Computed values

PbLi3 (#225) by DFT (r2SCAN) → net spin moment 0.00 μB per atom
lithium orthoniobate (Li3NbO4) (#186) by DFT (PBEsol) → volumetric mass density 3.33 g/cc
CrFeO3 (#148) by DFT (r2SCAN) → enthalpy of formation -2.05 eV atom⁻¹
Zn2EuAs2 (#164) by DFT (r2SCAN) → calculated bandgap energy 0.00 eV [measured: band gap 1.12 eV (roughly, a direct gap, at 300 K, by infrared reflectivity and transmission, on a single crystal)]